Simulation summary

When FeGa4 in Im-3m is calculated with r²SCAN, the shear modulus is 55.3 GPa, the Young's modulus is 138 GPa, the Poisson ratio is 0.24, the density is 6.53 g/cm³, the hydrostatic bulk modulus is 89.4 GPa and the universal anisotropy index is 0.00. We ran r²SCAN on Y₃AuIn₂ in P4/mmm and found that its shear modulus is 31.8 GPa, its Young's modulus is 82.9 GPa, its Poisson ratio is 0.30, its density is 7.55 g/cm³, its hydrostatic bulk modulus is 70.0 GPa and its universal anisotropy index is 0.96. We ran r2SCAN+U on SrMnIrO₆ in P312 and found that its shear modulus is 47.2 GPa, its Young's modulus is 124 GPa, its Poisson ratio is 0.31, its density is 5.96 g/cm³, its hydrostatic bulk modulus is 100 GPa and its universal anisotropy index is 0.90. We ran r²SCAN on Zr2Al4C5 in R-3m and found that its shear modulus is 138 GPa, its Young's modulus is 335 GPa, its Poisson ratio is 0.21, its density is 4.40 g/cm³, its hydrostatic bulk modulus is 193 GPa and its universal anisotropy index is 0.05. We ran r²SCAN on ScZrPd in P4mm and found that its shear modulus is 37.7 GPa, its Young's modulus is 101 GPa, its Poisson ratio is 0.34, its density is 6.73 g/cm³, its hydrostatic bulk modulus is 101 GPa and its universal anisotropy index is 1.1. We ran r2SCAN+rVV10 on C8H8N18O8 in P-1 and found that its shear modulus is 7.5 GPa, its Young's modulus is 20.0 GPa, its Poisson ratio is 0.33, its density is 1.95 g/cm³, its hydrostatic bulk modulus is 17.5 GPa and its universal anisotropy index is 15. We ran r²SCAN on Pd₇BiP₂ in I4/mmm and found that its shear modulus is 28.7 GPa, its Young's modulus is 81.1 GPa, its Poisson ratio is 0.41, its density is 10.5 g/cm³, its hydrostatic bulk modulus is 152 GPa and its universal anisotropy index is 2.7. We ran r²SCAN on Sc₂Ir₅InB₂ in P4/mbm and found that its shear modulus is 106 GPa, its Young's modulus is 276 GPa, its Poisson ratio is 0.30, its density is 14 g/cm³, its hydrostatic bulk modulus is 233 GPa and its universal anisotropy index is 0.12. When barium hexafluorostannate (BaSnF₆) in R3̄m is calculated with r²SCAN, the shear modulus is 25.0 GPa, the Young's modulus is 65.4 GPa, the Poisson ratio is 0.31, the density is 5.08 g/cm³, the hydrostatic bulk modulus is 56.6 GPa and the universal anisotropy index is 0.67. We ran r2SCAN+U on Cs₃MnO₃ in P1̄ and found that its shear modulus is 12.3 GPa, its Young's modulus is 32.5 GPa, its Poisson ratio is 0.32, its density is 5.02 g/cm³, its hydrostatic bulk modulus is 27.3 GPa and its universal anisotropy index is 2.0. We ran r²SCAN on Sr3Au5 in Cmcm and found that its shear modulus is 18.4 GPa, its Young's modulus is 47.8 GPa, its Poisson ratio is 0.30, its density is 9.84 g/cm³, its hydrostatic bulk modulus is 39.4 GPa and its universal anisotropy index is 0.32. We ran r2SCAN+rVV10 on Ba5GaI5 in C2/m and found that its shear modulus is 8.1 GPa, its Young's modulus is 20.2 GPa, its Poisson ratio is 0.25, its density is 4.47 g/cm³, its hydrostatic bulk modulus is 12.2 GPa and its universal anisotropy index is 3.6. When La₂Pd₆BAs in R3̄m is calculated with r²SCAN, the shear modulus is 39.5 GPa, the Young's modulus is 107 GPa, the Poisson ratio is 0.35, the density is 9.01 g/cm³, the hydrostatic bulk modulus is 122 GPa and the universal anisotropy index is 0.53. When Heusler Ru2TiAl in Fm-3m is calculated with r²SCAN, the shear modulus is 98.0 GPa, the Young's modulus is 257 GPa, the Poisson ratio is 0.31, the density is 8.30 g/cm³, the hydrostatic bulk modulus is 226 GPa and the universal anisotropy index is 0.00. We ran r²SCAN on Hf₂ZrFe₉ in R3̄m and found that its shear modulus is 92.4 GPa, its Young's modulus is 232 GPa, its Poisson ratio is 0.26, its density is 9.37 g/cm³, its hydrostatic bulk modulus is 160 GPa and its universal anisotropy index is 0.10. We ran r2SCAN+rVV10 on Ba₄Bi₅As₂ in P2/m and found that its shear modulus is 12.5 GPa, its Young's modulus is 33.8 GPa, its Poisson ratio is 0.36, its density is 7.48 g/cm³, its hydrostatic bulk modulus is 39.3 GPa and its universal anisotropy index is 3.1. When Pt₃Bi₄ in C2/m is calculated with r²SCAN, the shear modulus is 28.0 GPa, the Young's modulus is 75.4 GPa, the Poisson ratio is 0.35, the density is 13.5 g/cm³, the hydrostatic bulk modulus is 80.9 GPa and the universal anisotropy index is 0.46. In experiments on TaV2 (Fd-3m), the shear modulus is 47.8 GPa (10 K, resonant ultrasound spectroscopy), the Poisson's ratio is 0.375 (300 K, resonant ultrasound spectroscopy) and the bulk modulus is 194 GPa (resonant ultrasound spectroscopy). In experiments on TaV2 (alloy, Im-3m), the Young's modulus is 143.8 GPa (295 K, resonant ultrasound spectroscopy). When C15 TaV2 in Fd-3m is calculated with r²SCAN, the shear modulus is 32.0 GPa, the Young's modulus is 91.4 GPa, the Poisson ratio is 0.43, the density is 10.5 g/cm³, the hydrostatic bulk modulus is 208 GPa and the universal anisotropy index is 0.38. When Li₂Ta₃N₅ in C2/m is calculated with r²SCAN, the shear modulus is 173 GPa, the Young's modulus is 423 GPa, the Poisson ratio is 0.22, the density is 10.5 g/cm³, the hydrostatic bulk modulus is 245 GPa and the universal anisotropy index is 0.17. When PdAg₄Au₃ in C2/m is calculated with r²SCAN, the shear modulus is 30.0 GPa, the Young's modulus is 83.6 GPa, the Poisson ratio is 0.39, the density is 13.8 g/cm³, the hydrostatic bulk modulus is 130 GPa and the universal anisotropy index is 0.62. We ran r²SCAN on Y₄Pd₂Cu in R3̄m and found that its shear modulus is 24.5 GPa, its Young's modulus is 66.2 GPa, its Poisson ratio is 0.35, its density is 6.29 g/cm³, its hydrostatic bulk modulus is 72.8 GPa and its universal anisotropy index is 0.87. We ran r²SCAN on Y3P2Se in P-3m1 and found that its shear modulus is 60.0 GPa, its Young's modulus is 146 GPa, its Poisson ratio is 0.22, its density is 4.84 g/cm³, its hydrostatic bulk modulus is 86.8 GPa and its universal anisotropy index is 0.45. When Sr3Ga2Sb4 in C2/c is calculated with r2SCAN+rVV10, the shear modulus is 21.8 GPa, the Young's modulus is 55.2 GPa, the Poisson ratio is 0.26, the density is 5.08 g/cm³, the hydrostatic bulk modulus is 38.2 GPa and the universal anisotropy index is 0.40. We ran r²SCAN on Pd₄AuSb in C2/m and found that its shear modulus is 32.0 GPa, its Young's modulus is 90.0 GPa, its Poisson ratio is 0.41, its density is 12.7 g/cm³, its hydrostatic bulk modulus is 163 GPa and its universal anisotropy index is 2.7.